Simulation summary

1. magnesium metaborate [Pbcn]: HSE06 calculated band gap E_g 7.04 eV
2. CIPS (copper indium thiophosphate): HSE06 calculated band gap E_g 2.61 eV
3. MgHg2Se2S [Cmc21]: HSE06 calculated band gap E_g 1.28 eV
4. NaFe4As2 [R-3m]: r2SCAN calculated band gap E_g 0.00 eV
5. CuCd2GaTe4 [I-4]: DD-RSH-CAM with spin-orbit coupling calculated band gap E_g 1.42 eV
6. pyrochlore lanthanum dititanate [Fd-3m]: HSE06 calculated band gap E_g 4.43 eV [measured: La2Ti2O7 (monoclinic perovskite, P21): band gap 3.8 eV]
7. Sr2La2MgZr3O12 [P1]: HSE06 calculated band gap E_g 5.28 eV
8. dysprosium niobate [I41/amd]: DD-r2SCANH (remark: 4f levels left out) calculated band gap E_g 6.91 eV [measured: DyNbO4 (monoclinic fergusonite, C2/c): band gap 4.93 eV (powder, UV-vis diffuse reflectance)]